crystal	space group	system	experiment	theory	remark	result
Ti2HfN3	P-3m1	-0.8% biaxial strain in the (11-20) plane	-	MACE-MPA-0 (machine-learned potential)	-	volume 10 Å³ per atom
Ga3B3N4P2	P3m1	at 1.5 GPa	-	r²SCAN+rVV10	-	density of states within about 0.4 eV of the Fermi level 0.227 states/eV per atom
Se	P3_121	-2.4% biaxial strain in the (0001) plane	unstrained Se (gray, helical chains, P3121): band gap 1.84 eV	GLLB-SC	-	calculated band gap 0.5 eV
MnBaPAs	I4/mmm	+1.6% biaxial strain in the (110) plane, other dimensions held	-	GGA-PBEsol	-	mean distance to the nearest neighbour 2.706 Å; shortest distance from Ba to its first shell of neighbours 3.345 Å; longest distance from Ba to its first shell of neighbours 3.949 Å
MgCd2ZnSe4	Amm2	-	-	GGA-PBEsol	doubtful	static dielectric constant 10
ZnCuO2	P-4m2	+2% biaxial strain in the (001) plane	-	PET-OMat-S (machine-learned potential)	-	energy relative to the unstrained cell 1.386 meV/atom; mean in-plane stress, positive in tension 1.091 GPa
OsO3	Pm-3m	-	-	r²SCAN	-	density 7.519 g/cm³; lattice constant a 3.747 Å
ZrSiO4	P2/c	-	ZrSiO4 (body-centred tetragonal, I41/amd): band gap 6.5 eV (approximate experimental value)	AM05	-	calculated band gap 3.4 eV
ordered InSe0.625S0.375	P3m1	+0.75% shear strain between [1-100] and [11-20]	-	PBE+D3(BJ)	-	energy relative to the unstrained cell 0.105 meV/atom; shear stress 0.170 GPa
CuO	P6_3mc	-	-	GGA-PBEsol	-	bulk modulus 150 GPa
BIBO (BiB3O6)	-	-2.4% uniaxial strain along [001]	-	GGA-PBEsol	-	energy relative to the unstrained cell 3.122 meV/atom; uniaxial stress, positive in tension -2.974 GPa
PbSn2Si	R3m	-1% uniaxial strain along [0001]	-	r²SCAN	-	mean transverse strain 0.206 %
wurtzite GaN	P63mc	-	static permittivity 8.9 (300 K)	RPBE	-	static dielectric constant 11
ZrSiC2	R3m	+3% biaxial strain in the (0001) plane	-	GW (G0W0 from PBEsol)	-	calculated smallest direct gap 1.578 eV
spinel Ga2CdO4	-	-	density 6.62 g/cm³ (spinel, X-ray density), a = 8.601 Å (diffraction)	GGA-PBE	-	density 6.256 g/cm³; mean distance to the nearest neighbour 2.061 Å; lattice constant a 8.754 Å; mean distance from the Ga site to its 6 nearest neighbours 2.043 Å
alpha-MgCl2	R-3m	at 2 GPa	MgCl2 (R-3m) at ambient pressure: volume 21.88 Å³/atom (diffraction)	MACE-MPA-0+D3(BJ) (machine-learned potential)	-	volume 21 Å³ per atom
FePtNi6	Pmm2	-	-	GGA-PBEsol	-	lattice constant a 4.078 Å; lattice constant b 5.038 Å; lattice constant c 4.348 Å; density 11.21 g/cm³; mean distance to the nearest neighbour 2.472 Å
ZrGe3O8	C2/m	at 6 GPa	-	LDA	-	volume 10 Å³ per atom
Ti2Nb3N5	R-3m	at 20 GPa	-	GGA-PBEsol	-	density of states within about 0.2 eV of the Fermi level 0.422 states/eV per atom
HfSeTe	-	sheet, on the lattice of VSeTe	-	PW91	doubtful	work function 4.8 eV
ZnHfO3	R32	+2.25% uniaxial strain along [0001], other dimensions held	-	HSE	-	calculated band gap 5.1 eV
tetragonal BaO2	-	-	volume 16.33 Å³/atom (diffraction)	LDA	-	volume 16 Å³ per atom
V2FeP2O10	P2_1/c	-	-	PBE+U	-	formation energy -2.5 eV per atom
HfZrPbCaO6	I-4	-	-	GGA-PBEsol	-	density 7.646 g/cm³; mean distance to the nearest neighbour 2.165 Å; lattice constant a 5.667 Å; lattice constant c 8.291 Å; mean distance from the Ca site to its 8 nearest neighbours 2.628 Å